Calculated properties

In2SSe2 (No. 164), biaxial ε∥ = +1%, (0001) plane / DFT (LDA) / theoretical band gap 0.0 eV
PtNiSi (F-43m), at 15 GPa / revPBE / theoretical band gap 0.0 eV; vs observed: PtNiSi (P-62m) at ambient pressure: band gap 0 eV (metallic, no gap)
Pb3Hf2SnO9 (No. 123), pressurized to 3 GPa / revTPSS / theoretical band gap 2.5 eV
AgNaCl2 (No. 166) / GW (G0W0@PBE) / theoretical band gap 4.5 eV
cubic BaSnO3, Amm2 symmetry before relaxation / HSE06@PBE / theoretical band gap 2.5 eV; vs observed: band gap 2.99 eV (cubic perovskite, single crystal, 300 K, optical absorption)
Mo4S5Se3 (No. 6), biaxial ε∥ = +1.6%, (001) plane / PBE+D3(BJ) / theoretical band gap 0.6 eV
Hf4Si3Ge (No. 10), lattice parameters set to Ti4Si3Ge values / DFT (PBEsol) / theoretical band gap 0.0 eV
In3PAs2 (No. 119), biaxial ε∥ = +1.5%, (001) plane / LDA (VWN) / theoretical band gap 0.0 eV; vs observed: unstrained In3PAs2 (alloy, F-43m): band gap 0.7 eV (0 K, transmission edge and photoluminescence)
CdI2, sheet / DFT (PBEsol) / theoretical band gap 2.5 eV
HgZnS2 (P2), +2.4% uniaxial strain along [001] / HSE06@PBE / theoretical band gap 1.2 eV
Ti2PdNiSi4 (No. 6) / revPBE / theoretical band gap 0.0 eV
FeNbO2Se2 (No. 10), moments aligned ferromagnetically / rev-vdW-DF2 / theoretical band gap 0.0 eV
Hf2Ti4C3N3 (No. 8) / rVV10 / theoretical band gap 0.0 eV
MgMn2O4 (No. 70) / DFT (PBE) / theoretical band gap 1.1 eV
HfSiO4 (Cmmm), +1.2% biaxial strain in the (001) plane / hybrid DFT (HSE06) / theoretical band gap 3.4 eV; vs observed: unstrained HfSiO4 (amorphous): band gap 6.0 eV
KFe2Se2 (No. 139), pressurized to 1.5 GPa / DFT (r2SCAN) (remark: doubtful) / theoretical band gap 0.0 eV
LaAlTa2Se8 (C2) / mBJ / theoretical band gap 0.7 eV
2H-WTe2 (P63/mmc) / hybrid DFT (HSE06) / theoretical band gap 1.2 eV; vs observed: WTe2 (1T', 6-layer polytype): band gap 0.06 eV (quantum spin Hall monolayer on bilayer graphene/6H-SiC, ARPES)
MnTaSe2Te2 (No. 187) / rVV10 (remark: not the ground state) / theoretical band gap 0.0 eV
rock-salt ScN (No. 225) / hybrid DFT (HSE06) (remark: doubtful: the step to a band edge, which was taken from another method's bands, may not hold here) / theoretical band gap 0.9 eV; vs observed: band gap 0.9 eV
Ga3AlAs4 (P-4m2) / GW (G0W0@PBE) / theoretical band gap 1.5 eV; vs observed: Ga0.75Al0.25As (alloy, F-43m): band gap 1.81 eV (film, 300 K, direct, reflectivity)
3C-SiC (F-43m) / PBE0@PBE / theoretical band gap 2.9 eV; vs observed: band gap 2.2 eV (3C, 298 K)
Sc4YInN6 (No. 6) / DFT (LDA) / theoretical band gap 0.4 eV
CsLuS2O8 (No. 12), biaxial ε∥ = +1.5%, (100) plane / PBE+D3 / theoretical band gap 5.5 eV
Li2TaAsO6 (No. 146), biaxial ε∥ = -1.2%, (0001) plane / HSE06@PBE / theoretical band gap 4.4 eV
HfSnO4 (No. 65), +3% axial strain in the [100] direction / GW (G0W0@PBE) / theoretical band gap 3.5 eV
Mg4Cl5F3 (No. 215) / DFT (PBEsol) / theoretical band gap 3.4 eV
Sr2ZrSnO6 (No. 225) / DFT (r2SCAN) / theoretical band gap 5.0 eV
CaCdI4 (No. 10) / PBE+D4 / theoretical band gap 2.3 eV
hexagonal Li3P (No. 194), biaxial ε∥ = +2%, (0001) plane / GW (G0W0@PBEsol) / theoretical band gap 1.6 eV
WMo3S8 (No. 25) / GW (G0W0@PBEsol) / theoretical band gap 1.3 eV
beta-GaS (No. 194), biaxial ε∥ = -1.5%, (0001) plane / r²SCAN+D3(BJ) / theoretical band gap 2.0 eV; vs observed: unstrained GaS (P63/mmc): band gap 2.5 eV